Computed values

Within PET-MAD-S 1.6 (machine-learned potential), Mg3Cd4Se7 (R3m) (remark: without LO-TO splitting) is found to have a maximum zone-center phonon frequency (no LO-TO splitting) of 322 cm⁻¹.
RhCo2Cu2Al (Imm2) was studied in HSE06, where its theoretical band gap equals 0.00 eV.
Within PBEsol, MnCo5Tl6 (Cmmm) is found to have a net magnetic moment μ of 0.62 μ_B/atom.
La2SSe2 (C2/m) was studied in AM05, where its E_form equals -1.98 eV per atom.
Ti3Cu4 (I4/mmm) (under uniaxial strain of +1.5% in the [110] direction, other dimensions fixed) was studied in PET-OMat-S (machine-learned potential), where its elastic strain energy equals 2.217 meV atom⁻¹ and its uniaxial stress (+ tensile, − compressive) equals 3.382 GPa.
Hg2ZnSb2 (P3m1) was studied in PET-MAD-S 1.6 (machine-learned potential), where its lowest zone-center optical phonon frequency (negative if imaginary) equals -27.01 cm⁻¹.
Within MACE-MPA-0 (machine-learned potential), SrPbHfNbO6 (P4/nmm) (remark: without LO-TO splitting) is found to have a maximum zone-center phonon frequency (no LO-TO splitting) of 722 cm⁻¹.
Sn4SeS3 (Pm) was studied in r2SCAN0, where its theoretical band gap equals 1.36 eV. As measured, SnS0.75Se0.25 (alloy, orthorhombic, Pnma) has a smallest direct gap of 1.2 eV (film, UV-Vis transmission).
Within HSE06, Ag2ZnSnS3Te (Cm) (Cm configuration, 50% heteroatomic pairs) (remark: doubtful: it includes the strain energy of another functional's geometry) is found to have an E_rel (reference: Cm ordering, 100% unlike pairs) of 43.38 meV atom⁻¹.
Y4SeS3 (Cmmm) was studied in PET-OMAD-S (machine-learned potential), where its E_form equals -2.08 eV per atom.
CoTe5 (Cmmm) was studied in vdW-DF3-opt2 (remark: doubtful), where its electronic density of states near the Fermi level (within about 0.2 eV) equals 0.401 states/eV per atom.
Within r2SCAN, Sr2LaTaO6 (R-3) is found to have a volume of 15.3 Å³ per atom.
Ni4Sn3Sb (C2/m) was studied in LDA (remark: doubtful: it includes the strain energy of another functional's geometry), where its relative energy vs. Pmm2 ordering equals 0.525 meV atom⁻¹.
MoRuIrO6 (P-3m1) (P-3m1 configuration, 33% heteroatomic pairs) was studied in PBEsol+DMFT (remark: not the ground state), where its largest persistent d-electron local moment in the paramagnet equals 1.819 μB and its max. instantaneous d moment equals 2.164 μB.
CsRbMgFeH6 (P3m1) was studied in PBEsol, where its C33 equals 111.3 GPa, its C44 equals 6.76 GPa, its VRH Poisson's ratio equals 0.251, its polycrystalline P-wave velocity equals 3.442 km s⁻¹, its transverse wave speed cT in a polycrystalline solid equals 1.984 km s⁻¹ and its Debye temperature derived from elastic moduli equals 263.9 K.
Within r2SCAN, W2Mo3 (C2/m) (in the Nb2Mo3 lattice) is found to have an avg. NN distance rNN of 2.761 angstrom and a mean W-site bond distance (CN = 14) of 2.961 angstrom.
In2Al3AsSb4 (R3m) was studied in PBEsol+D3(BJ), where its E_form equals -0.04 eV per atom.
Within PBEsol, BaSrH2Br4 (Pm) is found to have a volume of 27.2 Å³ per atom.
Within HSE06, LiAgCrO4 (I-4) is found to have a volume of 15.0 Å³ per atom.
MgC2 (P42/mnm) (+1.6% biaxial strain in the (001) plane) was studied in r2SCAN, where its volume equals 13.0 Å³ per atom.
Mg3CdPbO6 (R3m) was studied in r2SCAN, where its theoretical band gap equals 0.00 eV.
Within HSE06+D3, titanium dichloride (TiCl2) (Fmm2) ((010) in-plane biaxial strain of -0.5%) (remark: doubtful) is found to have an electron effective mass of 0.97 m_e.
Within MACE-MPA-0 (machine-learned potential), NiCuF6 (R-3) is found to have a volume of 12.3 Å³ per atom.
Within GW (G0W0 from r2SCAN), BaLaZnNbO6 (P1) is found to have a theoretical smallest direct gap of 5.191 eV.
Within SevenNet-0 (machine-learned potential), AlGa3Si4O14 (P1) is found to have an E_form of -2.51 eV per atom.
Within PBEsol, YTiAu6 (P1) is found to have an electronic density of states near the Fermi level (within about 0.4 eV) of 0.490 states/eV per atom.
CuGe4Se3Te2 (I4mm) was studied in LDA, where its electronic density of states near the Fermi level (within about 0.2 eV) equals 0.430 states/eV per atom.
Within HSE06, Y2ScAlN4 (C2/m) ([010] axis strained uniaxially by +1%) is found to have a theoretical band gap of 1.27 eV.
PtPd2Al (P4/mmm) was studied in LDA, where its E_form equals -0.66 eV per atom.
NiAgF4 (Cmmm) was studied in r2SCAN, where its E_form equals -1.75 eV per atom.
Within HSE06, BaZn2As2 (P-3m1) (+1% biaxial strain in the (0001) plane) is found to have a theoretical band gap of 0.53 eV. In experiments on unstrained BaZn2As2 (tetragonal ThCr2Si2-type (beta), I4/mmm), the band gap is 0.23 eV (ceramic, four-probe dc conductivity).
Within optPBE-vdW, scheelite-type BaMoO4 (I41/a) is found to have an E_form of -2.83 eV per atom. When it is measured, the formation enthalpy is -373.8 kcal/mol (298 K).